Crystal  Symmetry  Case  experiment  Method  Remark  Average volume per atom [Å³ per atom]
ZrNbN2  P-6m2  +3.6% uniaxial strain along [11-20]  -  DFT-PBE  -  11.6
Pb2Si6C5Ge3  P3m1  -  -  GFN1-xTB (tight binding)  -  16.7
alpha-MoSi2  I4/mmm  -  volume = 13.42 Å³/atom (diffraction)  PET-MAD-S 1.6 (machine-learned potential)  -  13.3
ZnAl  #8  -  -  PET-MAD-S 1.6 (machine-learned potential)  -  15.3
GeHgTe2  #166  -  -  DFT-PBE  -  27.9
KLaZrNbO6  #216  at 2.5 GPa  -  MACE-MPA-0 (machine-learned potential)  -  13.7
HgZnSTe  #160  +1.5% uniaxial strain along [11-20]  -  Stillinger-Weber (force field)  -  25.9
NbTaCSi  #160  -  -  SevenNet-0 (machine-learned potential)  -  14.2
ZrTa5C6  #10  -1% biaxial strain in the (001) plane  -  DFT-PBEsol  -  11.1
WMoSi4  #67  +1% biaxial strain in the (010) plane  -  DFT-PBEsol  -  13.6
AlB2N3  #36  -  -  optB88-vdW  -  7.3
3C-SiC  F-43m  +2.25% biaxial strain in the (110) plane  unstrained SiC (F-43m): volume = 10.35 Å³/atom (diffraction)  DFT-r2SCAN  -  10.7
Hf4ZrC2N3  #44  -  -  PET-OMat-S (machine-learned potential)  -  12.1
ScGaNb2O8  #21  -  -  PET-OMat-S (machine-learned potential)  -  13.3
InGa6As7  #160  at 4 GPa  -  DFT-PBEsol  -  22.2
BiAs6  #12  -  -  DFT-PBEsol  -  21.4
HfZr2CrN4  #99  -  -  MACE-MPA-0 (machine-learned potential)  not the ground state  11.4
ZrGeO4  #65  -  ZrGeO4 (I41/a): volume = 10.41 Å³/atom (diffraction)  r2SCAN+D3(BJ)  -  11.0
CoAl  #166  -2% biaxial strain in the (0001) plane  -  DFT-PBEsol  -  11.6
GeSi5  #156  +2% biaxial strain in the (0001) plane  -  Tersoff (force field)  -  21.1
B2 ScAl  Pm-3m  -  -  DFT-PBE  -  19.3
KZnP  #194  -  volume = 24.48 Å³/atom (diffraction)  DFT-PBE  -  24.7
CeRuPO  #129  at 20 GPa  -  DFT (LDA)  -  13.6
Co2Ni2GeSi3  #6  -  -  GFN1-xTB (tight binding)  -  12.9